First-principles data

Within r2SCAN+rVV10, monoclinic UO2(SO4) [C2/m] is found to have a density of 5.35 g/cc, an E_hull (compound itself excluded from the hull) of 21 meV/atom and a cohesive energy E_c of 5.63 eV atom⁻¹. When UO2(SO4) (phase not stated) is measured, the density is 5.24 g/cm³.
Within a learned potential, on slabs that it relaxed and DFT didn't, tetragonal La5Pb3O [I4/mcm] (face: (0 0 1)) is found to have a Wulff-averaged surface energy from slabs optimized by a machine learning interatomic potential without DFT relaxation of 0.99 J/m², a percentage area of the dominant form in the equilibrium habit, from slabs optimised with a machine-learned interatomic potential and not DFT of 18 %, an equilibrium morphology flatness from MLFF-optimised slabs without DFT re-optimisation of 1, an equilibrium morphology elongation (slabs optimised with an ML potential, not with DFT) of 1.02, a Wulff particle sphericity Ψ (surface slabs relaxed by a machine-learning force field, not DFT) of 0.98 and an A({001})/A_total in the Wulff construction (slabs relaxed by MLIP only, not DFT) of 0.00 %.
LiSrAs [P63/mmc] was studied in hybrid DFT (HSE06), where its theoretical E_g (direct) equals 1.95 eV and its theoretical band gap with SOC equals 1.77 eV.
monoclinic Ag4W9S18I4 [C2] was studied in r2SCAN+rVV10, where its theoretical band-gap energy equals 1.37 eV.
tetragonal La2Mg12O15 [P-4m2] was studied in r2SCAN+U, where its V/N equals 11.2 Å³/atom.
Within r2SCAN+rVV10, hexagonal Rh2SbTe [P-6m2] is found to have a magnetic moment per atom of 0.00 μB per atom.
Within DFT (r2SCAN), hexagonal W2N [P6_3/mmc] is found to have a V/N of 12.1 Å³/atom.
Within r2SCAN+rVV10, orthorhombic LiSbO3 [Pnna] is found to have a theoretical band-gap energy of 3.22 eV.
Within DFT (r2SCAN), rock-salt NbC is found to have a V/N of 11.2 Å³/atom. As measured, it has a volume of 11.16 Å³/atom (diffraction).
monoclinic TaV3Ru6 [P2_1/m] was studied in DFT (r2SCAN), where its modulus of rigidity (G) equals 102 GPa and its Young's modulus (Y) equals 271 GPa.
Within DFT (r2SCAN), the (120) orthorhombic Ba2Y2O5 surface [Pbam] (remark: may be polar) is found to have a specific surface energy of 1.18 J/m².
monoclinic V2W8Mo2O35 [C2] was studied in DFT (r2SCAN), where its electronic dielectric permittivity ε_el (r2SCAN meta-GGA) equals 5.44.